Calculated properties

HgZnTeSe (space group R3m)
functional: HSE06+D3
theoretical energy gap: 0.7 eV

stannite Cu2ZnSiTe4 (space group I-42m)
functional: DD-RSH-CAM with spin-orbit coupling
theoretical energy gap: 1.1 eV
measured: band gap = 1.47 eV (tetragonal)

GeCl (space group R-3m)
functional: HSE06
theoretical energy gap: 1.0 eV

Te2SO7 (space group Pmn21)
functional: HSE06
theoretical energy gap: 5.0 eV

Fe7Ge4 (space group Cmcm)
functional: r2SCAN
theoretical energy gap: 0.0 eV

Sc12Co5Al (space group Immm)
functional: PBEsol
theoretical energy gap: 0.0 eV

Sc3Te4 (space group R3m)
functional: vdW-DF-cx
theoretical energy gap: 0.0 eV

NaTl3Te2 (space group C2/m)
functional: r2SCAN+rVV10
theoretical energy gap: 0.7 eV

gamma-dicalcium silicate
functional: HSE06
theoretical energy gap: 5.9 eV

Mg2HgCdSe4 (space group I-42m)
functional: DD-RSH-CAM with spin-orbit coupling
theoretical energy gap: 2.5 eV

calcium zirconium borate (CaZr(BO3)2) (space group R-3)
functional: G0W0 with spin-orbit coupling
theoretical energy gap: 7.5 eV

InAl(BO3)2 (space group R-3)
functional: an optimally tuned hybrid with spin-orbit coupling
theoretical energy gap: 7.4 eV

Zn3Ti2O7 (space group Cmc21)
functional: HSE06
theoretical energy gap: 4.3 eV

lead metastannate (PbSnO3) (space group R-3)
functional: HSE06+D3
theoretical energy gap: 4.2 eV
measured: PbSnO3 (Fd-3m): band gap = 2.8 eV (powder, UV-vis diffuse reflectance)

Y2Mo3O12 (space group Pba2)
functional: HSE06
theoretical energy gap: 5.2 eV
measured: Y2Mo3O12 (phase not stated): optical gap = 4.1 eV (undoped, sol-gel sample, absorbs water, optical absorption)

Ti3Tl (space group I4/mmm)
functional: r2SCAN
theoretical energy gap: 0.0 eV

ZnAl2GeN4 (space group I-42m)
functional: HSE06
theoretical energy gap: 4.3 eV

Zn5SeS4 (space group I-4)
functional: HSEsol
theoretical energy gap: 3.1 eV

Ca9Mg4Ni (space group P63/mmc)
functional: r2SCAN
theoretical energy gap: 0.0 eV

AgInTe2 (space group I-42d)
functional: HSE06
theoretical energy gap: 1.0 eV
measured: band gap = 0.95 eV (photoconductivity)

CaGaO(BO3) (space group Ccc2)
functional: HSE06
theoretical energy gap: 5.8 eV

BaSr4O5 (space group C2/m)
functional: r2SCANh
theoretical energy gap: 4.2 eV

tetraphosphorus triselenide (P4Se3) (space group Pnma)
functional: r2SCAN+D4
theoretical energy gap: 1.8 eV

Zn2Al2O5 (space group R3m)
functional: r2SCAN
theoretical energy gap: 2.8 eV